Simulation summary

3C-carborundum (+1% biaxial strain in the (110) plane) was studied in r²SCAN, where its cell volume per atom equals 10.5 A^3/atom. When unstrained SiC (F-43m) is measured, the volume is 10.35 Å³/atom (diffraction).

Sr3Ag2PdZn3Ga3 (Cm, no. 8) was studied in vdW-DF2, where its cell volume per atom equals 26.1 A^3/atom.

Within MACE-MPA-0 (machine-learned potential), Cu2ZnIn2Se5 (Cm, no. 8) is found to have a cell volume per atom of 25.1 A^3/atom.

Within HSE06, Mg3Cd2HgS6 (P3m1) is found to have a cell volume per atom of 24.2 A^3/atom.

Within LDA, TaPt (Cmcm, no. 63) is found to have a cell volume per atom of 16.1 A^3/atom.

VGaF6 (R-3) was studied in r²SCAN, where its cell volume per atom equals 12.0 A^3/atom.

Ti3Ni2Ga (P4/mmm, no. 123) was studied in HISS, where its cell volume per atom equals 14.0 A^3/atom.

Within HSE06, Pt4AgCu5 (Pmmm) is found to have a cell volume per atom of 13.9 A^3/atom.

Within optB88-vdW, Zn3TeS2 (I212121, no. 24) is found to have a cell volume per atom of 21.1 A^3/atom.

Within MS-PBEl, FrRuF6 (R-3, no. 148) is found to have a cell volume per atom of 21.6 A^3/atom.

Within PBEsol, Cs3Au2Cl (P4/mmm) is found to have a cell volume per atom of 35.4 A^3/atom.

Within LAK, TiMo (Fd-3m) is found to have a cell volume per atom of 16.7 A^3/atom.